Simulation summary

## Rh2Si (space group Pnma)
rVV10 results
unit-cell edge length a: 5.565 Å
unit cell dimension b: 3.979 Å
lattice parameter c: 7.456 Å
measured: a = 5.41, b = 3.93, c = 7.38 Å (X-ray diffraction, on the paper's own axes)

## cubic perovskite GeO3Sr
SCAN results
unit-cell edge length a: 3.803 Å

## Ag3O4P (space group P-43n)
r2SCAN+rVV10 results
unit-cell edge length a: 5.984 Å
measured: a = 6.01 Å (H2_1, diffraction)

## Na2CdSnS4 (space group C2)
revPBE+D3 results
remark: it relaxed far from the starting structure
unit-cell edge length a: 8.081 Å
unit cell dimension b: 7.965 Å
lattice parameter c: 6.697 Å
beta: 127.62 degrees

## cotunnite (Cl2Pb)
r2SCAN0 results
unit-cell edge length a: 7.672 Å
unit cell dimension b: 4.545 Å
lattice parameter c: 9.177 Å
measured: a = 7.605 Å (compiled crystal data, on the paper's own axes)

## siderite (CFeO3)
optB86b-vdW results
unit-cell edge length a: 4.688 Å
lattice parameter c: 15.124 Å
measured: a = 4.689, c = 15.373 Å (siderite, calcite type)

## CuInTe2 (space group I-42d)
PBE0 results
unit-cell edge length a: 6.242 Å
lattice parameter c: 12.522 Å
measured: a = 6.179, c = 12.365 Å (chalcopyrite, 298 K)

## cotunnite-type Cl2Sn (space group Pnma)
DFT-HSE06 results
unit-cell edge length a: 8.203 Å
unit cell dimension b: 4.270 Å
lattice parameter c: 10.339 Å
measured: a = 7.793, b = 4.43, c = 9.207 Å (diffraction, on the paper's own axes)

## V (space group Im-3m)
rVV10 results
unit-cell edge length a: 3.008 Å
measured: a = 3.04 Å (bcc, 298 K)

## Fe3P (space group I-4)
B3LYP results
unit-cell edge length a: 9.319 Å
lattice parameter c: 4.729 Å
measured: a = 9.1, c = 4.45 Å (tetragonal)

## Ba4Ga4Se12Sn (space group P-421c)
DFT (LDA) results
unit-cell edge length a: 13.445 Å
lattice parameter c: 6.333 Å
measured: a = 13.607, c = 6.51 Å (tetragonal)

## Ir2La (space group Fd-3m)
HSE06+D3 results
unit-cell edge length a: 7.561 Å
measured: a = 7.686 Å (diffraction)

## garnet-type Al2Co3O12Si3
BEEF-vdW results
unit-cell edge length a: 11.594 Å
measured: a = 11.46 Å (diffraction)

## MgZn2-type Fe2Sc
HSEsol results
unit-cell edge length a: 5.063 Å
lattice parameter c: 8.135 Å
measured: a = 4.953, c = 8.093 Å (C14 MgZn2 type, polycrystal, X-ray diffraction)

## La3LuSe6 (space group Pnnm)
r2SCANh results
unit-cell edge length a: 14.755 Å
unit cell dimension b: 17.754 Å
lattice parameter c: 4.182 Å
measured: a = 14.62, b = 17.574, c = 4.154 Å (193 K, diffraction, on the paper's own axes)

## BaO6SrTi2 (space group Fm-3m)
B3LYP results
unit-cell edge length a: 7.950 Å

## scacchite (Cl2Mn) (space group R-3m)
rVV10 results
unit-cell edge length a: 3.685 Å
lattice parameter c: 17.304 Å
measured: a = 3.711 Å (hexagonal)

## Ba2InSbSe5 (space group Cmc21)
PBE+D3 results
unit-cell edge length a: 4.293 Å
unit cell dimension b: 18.938 Å
lattice parameter c: 13.063 Å
measured: a = 4.305, b = 18.968, c = 13.034 Å (153 K, diffraction, on the paper's own axes)

## Ba3Cr2O8 (space group R-3m)
DFT-HSE06 results
unit-cell edge length a: 5.762 Å
lattice parameter c: 21.308 Å
measured: a = 5.73, c = 21.368 Å (hexagonal (rhombohedral) high-temperature phase, 200 K, hexagonal setting, neutron powder diffraction)

## D03 Fe3Ga (space group Fm-3m)
r2SCAN+D3 results
unit-cell edge length a: 5.766 Å
measured: a = 5.812 Å

## LiBH4 (space group Pnma)
DFT-PBEsol results
unit-cell edge length a: 7.273 Å
unit cell dimension b: 4.298 Å
lattice parameter c: 6.450 Å

## rhombohedral Sb (space group R-3m)
AM05 results
unit-cell edge length a: 4.326 Å
lattice parameter c: 11.132 Å
measured: a = 4.3, c = 11.24 Å (A7, hexagonal axes)

## Br5Pb2Rb (space group I4/mcm)
LAK results
unit-cell edge length a: 8.655 Å
lattice parameter c: 14.578 Å
measured: a = 8.445, c = 14.593 Å (tetragonal (NH4)Pb2Br5 type, 300 K, synchrotron X-ray powder diffraction)

## Cs2MgGe3Se8 (space group P212121)
revPBE results
remark: it relaxed far from the starting structure
unit-cell edge length a: 7.963 Å
unit cell dimension b: 14.967 Å
lattice parameter c: 18.371 Å
measured: a = 7.663, b = 12.724, c = 17.772 Å (293 K, diffraction, on the paper's own axes)